First-principles data

gold selenide AuSe in C2/m / PBE+D3 / length of lattice vector a: 7.800 Å / b: 3.743 Å / cell parameter along the c axis: 6.477 Å / β: 108.94 ° [observed: a = 8.355, b = 3.663, c = 6.262 Å (X-ray diffraction, on the paper's own axes)]